Simulation summary

When CaF2-type nickel disilicide (+3.6% uniaxial strain along [001], other dimensions held) is calculated with PET-OMat-S (machine-learned potential), the lowest zone-centre optic mode frequency (negative when imaginary) is 251.2 cm-1.

We ran DFT (PBEsol) on Zr₂PbO₃ in P6̄m2, #187 and found that its volume per atom is 14.3 Å³ per atom.

When GaB2N2Sb in P3m1 is calculated with LAK, the N(E) within ~0.2 eV of E_F is 0.132 states/eV per atom.

When an atomically thin sheet of tin(II) sulfide (on the lattice of SnSe) is calculated with DFT-LDA (remark: doubtful), the hole effective mass (harmonic mean over directions) is 0.231 m_e.

Experimentally, NbO (Pm-3m) has a volume of 12.44 Å³/atom (diffraction). We ran DFT (PBEsol) on niobium monoxide in Pm3̄m, #221 and found that its volume per atom is 12.3 Å³ per atom.

When Sn₃SiC₄ in P4̄3m, #215 (-0.8% biaxial strain in the (001) plane) is calculated with DFT-LDA (remark: without LO-TO splitting), the highest phonon wavenumber at q = 0 (without LO–TO splitting) is 715 cm-1.

When SnSi₄C₅ in R3m, #160 is calculated with DFT (PBE), the conduction-band effective mass is 0.34 m_e.

We ran DFT (PBE) on ScCdInO4 in Imma (-3% uniaxial strain along [100]) and found that its energy relative to the unstrained structure is 6.236 meV/atom and its uniaxial tensile stress (negative in compression) is -4.643 GPa.

We ran PBE+D3(BJ) on MgCdZnSe₃ in P3m1, #156 (on the lattice of MgCdZnS3) and found that its hole effective mass (harmonic mean over directions) is 0.330 m_e.

When Al₃InAs₄ in P4̄3m, #215 (+0.5% uniaxial strain along [110]) is calculated with DFT (PBE) (remark: doubtful), the average high-frequency dielectric constant is 10.85 and the long-wavelength index of refraction (isotropic average) is 3.295.

When Cs2AuScI6 in P4/mmm is calculated with DFT (PBE), the volume per atom is 44.2 Å³ per atom.

When Sr2ZrTiO6 in Amm2 is calculated with DFT (PBE), the theoretical minimum direct band gap is 3.208 eV.

Experimentally, AlN (F-43m) has a smallest direct gap of 5.93 eV (film, spectroscopic ellipsometry). We ran GW (G₀W₀@LDA) on rocksalt aluminum nitride (-2% biaxial strain in the (001) plane) and found that its theoretical minimum direct band gap is 7.184 eV.

When CaSnO3 in R-3 is calculated with DFT (PBEsol) (remark: without LO-TO splitting), the highest phonon wavenumber at q = 0 (without LO–TO splitting) is 601 cm-1.

We ran r2SCAN meta-GGA on CdZnSeTe in P3m1, #156 and found that its volume per atom is 28.7 Å³ per atom.

We ran DFT (PBEsol) on InAlSb2 in P3m1 (+2% uniaxial strain along [11-20]) and found that its hole effective mass (harmonic mean over directions) is 0.070 m_e, its energy relative to the unstrained structure is 2.532 meV/atom and its uniaxial tensile stress (negative in compression) is 1.270 GPa.

When Pt₆GeSi₂ in P6̄2m, #189 (-3% uniaxial strain along [11-20], other dimensions held) is calculated with BLYP, the N(E) within ~0.2 eV of E_F is 0.206 states/eV per atom.

When AlBN2 in Amm2 (at 2 GPa) is calculated with rev-vdW-DF2, the theoretical minimum direct band gap is 3.261 eV.

When 1T-SnSe2 in P-3m1 is calculated with revPBE+D3(BJ) (remark: without LO-TO splitting), the highest phonon wavenumber at q = 0 (without LO–TO splitting) is 246 cm-1.

When Se₅S in P1, #1 (+2% uniaxial strain along [001], other dimensions held) is calculated with rev-vdW-DF2, the hole effective mass (harmonic mean over directions) is 0.325 m_e, the energy relative to the unstrained structure is 2.215 meV/atom and the uniaxial tensile stress (negative in compression) is 1.479 GPa.

We ran DFT (PBE) on sodium lanthanum titanate in P4/mmm, #123 and found that its heat of formation is -3.06 eV/atom.

We ran DFT (PBEsol) on NaIO₂H₂ in Cmcm, #63 and found that its volumetric mass density is 3.568 g/cm3, its average nearest-neighbor distance ⟨d_NN⟩ is 1.914 Å, its lattice parameter a is 6.761 Å, its b-axis length is 7.036 Å, its c-axis length is 7.196 Å and its mean radius of the first coordination shell around the hydrogen site is 1.843 Å.

When TiTa₅Ru₆ in P2/m, #10 is calculated with PET-OMAD-S (machine-learned potential), the volume per atom is 15.2 Å³ per atom.

We ran GFN1-xTB (tight binding) on NbSi₅C₆ in P3m1, #156 (remark: without LO-TO splitting) and found that its highest phonon wavenumber at q = 0 (without LO–TO splitting) is 821 cm-1.

We ran r2SCAN meta-GGA on BaPtSi₃ in I4mm, #107 and found that its N(E) within ~0.2 eV of E_F is 0.328 states/eV per atom.

We ran SevenNet-l3i5 (machine-learned potential) on rock-salt ZnO in Fm-3m (+2% biaxial strain in the (111) plane) and found that its energy relative to the unstrained structure is 7.092 meV/atom and its average in-plane normal stress (+ tensile, − compressive) is 5.487 GPa.

When Zn₂NCl in P3m1, #156 (-1% biaxial strain in the (0001) plane) is calculated with DFT-LDA, the lowest zone-centre optic mode frequency (negative when imaginary) is 70.23 cm-1.

When MgCdZnO₃ in P3m1, #156 is calculated with HSE06@PBE, the theoretical minimum direct band gap is 1.948 eV.

We ran LAK on silicon carbide in P6̄m2, #187 and found that its N(E) within ~0.2 eV of E_F is 0.249 states/eV per atom and its average electron speed at the Fermi level is 11.79 10⁵ m/s.

We ran WC on HfZr in P6̄m2, #187 (-3% biaxial strain in the (0001) plane) and found that its N(E) within ~0.2 eV of E_F is 1.039 states/eV per atom and its average electron speed at the Fermi level is 3.111 10⁵ m/s.

We ran DFT (PBEsol) on KWO₃ in Pm3̄m, #221 and found that its volume per atom is 12.0 Å³ per atom.

We ran DFT (PBEsol) on Nb₂AsP in P1, #1 and found that its heat of formation is -0.92 eV/atom.